DFT results

| Compound | Symmetry | Case | experiment | Functional | Remark | Result |
|---|---|---|---|---|---|---|
| L12 AuCu3 | Pm-3m | +2% uniaxial strain along [001] | - | AM05 | - | lowest q = 0 optical phonon frequency ν_opt (minus sign if imaginary) 112.1 cm-1 |
| MnVSr2O6 | P4/mmm, #123 | - | - | CHGNet 0.3.0 (machine-learned potential) | - | bulk modulus B0 130 GPa |
| HfMoSe2Te2 | - | sheet | - | HSE | doubtful: differences from other cells or methods may come from unequal k-meshes, smearings or other settings | max. atomic spin moment ms 1.645 Bohr magnetons |
| cobalt (Co) | Fm-3m, #225 | - | saturation moment per atom = 1.7 μB (fcc, bulk phase value) | GGA-PBE | - | net magnetic moment μ 1.67 μB per atom |
| niobium diselenide (NbSe2) | - | two-dimensional structure, biaxial in-plane strain ε = -1.2% | - | GFN1-xTB (tight binding) | without LO-TO splitting | highest Γ-point phonon frequency 274 cm-1 |
| zinc metasilicate (ZnSiO3) | Ibam, #72 | under uniaxial strain of +1.5% in the [100] direction | - | r²SCAN | - | CBM effective mass 0.47 m_e |
| α-silicon nitride | - | (0001) plane strained biaxially by +1.5% | unstrained Si3N4 (P31c): optical gap = 5.6 eV (powder, diffuse reflectance edge) | HSE06@PBE | - | theoretical minimum direct band gap 5.857 eV |
| 2H-PbI2 | P-3m1 | -2.4% biaxial strain in the (0001) plane | - | DFT-LDA | - | CBM effective mass 0.27 m_e |
| In3Cd2RhCe | P-4m2, #115 | (100) plane strained biaxially by +3% | - | GGA-PBE | - | density of states N(E) averaged over approximately EF ± 0.2 eV 1.202 states/eV per atom; spin polarization near the Fermi level 57.55 %; max. atomic spin moment ms 0.702 Bohr magnetons |
| ordered W0.5Mo0.5S2 | - | two-dimensional structure | - | PET-OMAD-S (machine-learned potential) | - | lowest q = 0 optical phonon frequency ν_opt (minus sign if imaginary) 139.1 cm-1 |
| RuTiBa2O6 | Pmm2, #25 | - | - | GGA-PBEsol | - | unit cell dimension a 3.968 Å; cell length b 7.999 Å; length of lattice vector c 3.968 Å; D_calc 6.852 g/cm3; average nearest-neighbour interatomic distance 2.143 Å |
| Sn5Ge3Si4 | P3m1, #156 | - | - | GGA-PBEsol | - | cell volume per atom 26.4 A^3/atom |
| ordered Mg0.8Zn0.2Se | I4/m, #87 | - | - | PBE+D3(BJ) | - | cell volume per atom 20.2 A^3/atom |
| Bi2Mg2Ba | P-3m1, #164 | (0001) plane strained biaxially by -3% | - | PET-OMAD-S+D3(BJ) (machine-learned potential) | without LO-TO splitting | highest Γ-point phonon frequency 238 cm-1 |
| ordered Ga0.75Al0.25N | P3m1, #156 | - | - | GGA-PBEsol | - | lowest q = 0 optical phonon frequency ν_opt (minus sign if imaginary) 107.2 cm-1 |
| PZT 50/50 (Pb2ZrTiO6) | P4mm, #99 | (110) plane strained biaxially by +1.2% | - | GGA-PBEsol | - | directional harmonic mean hole mass ⟨1/mh*⟩⁻¹ 0.524 m_e; energy difference ΔE with respect to the unstrained lattice 2.160 meV/atom; average in-plane normal stress (+ tensile, − compressive) 2.397 GPa |
| cadmium iodide (CdI2) | - | two-dimensional structure, biaxial in-plane strain ε = +2% | - | PW91 | - | directional harmonic mean hole mass ⟨1/mh*⟩⁻¹ 0.687 m_e; energy difference ΔE with respect to the unstrained lattice 3.828 meV/atom; average in-plane stress (tensile positive) 0.596 N/m |
| hexagonal NiMg2 | - | (11-20) plane strained biaxially by +2.4% | - | EAM (force field) | doubtful: it relaxed to a cell whose proportions differ from the given one's by over 8% | energy difference ΔE with respect to the unstrained lattice 4.712 meV/atom; average in-plane normal stress (+ tensile, − compressive) 1.556 GPa |
| GaAlAs2 | P3m1 | - | - | HSE06@PBE | - | theoretical bandgap energy 1.63 eV |
| layered hexagonal scandium nitride | - | - | ScN (Fm-3m): band gap = 0.9 eV | PBEsol0 | - | theoretical bandgap energy 2.16 eV |
| ordered AlSb0.75As0.25 | P-43m, #215 | - | - | GGA-PBEsol | - | enthalpy of formation -0.18 eV/atom |
| Cu2Cr6CN | Fm-3m, #225 | (111)-plane biaxial strain: +3.6%, cell clamped out of plane | - | CHGNet 0.3.0 (machine-learned potential) | - | energy difference ΔE with respect to the unstrained lattice 33.14 meV/atom; average in-plane normal stress (+ tensile, − compressive) 12.79 GPa |
| PbSi5N8 | Pm, #6 | - | - | GFN1-xTB (tight binding) | doubtful | directional harmonic mean hole mass ⟨1/mh*⟩⁻¹ 2.039 m_e |
| forsterite (magnesium orthosilicate) | Pnma, #62 | - | a = 4.756, b = 10.198, c = 5.983 Å (olivine, single crystal, 300 K, single-crystal X-ray diffraction, on the paper's own axes), density = 3.21 g/cm³ (forsterite, given as specific gravity) | GGA-PBEsol | - | unit cell dimension a 10.19 Å; cell length b 5.980 Å; length of lattice vector c 4.763 Å; D_calc 3.219 g/cm3; average nearest-neighbour interatomic distance 1.763 Å; smallest first-neighbour distance of magnesium 2.044 Å |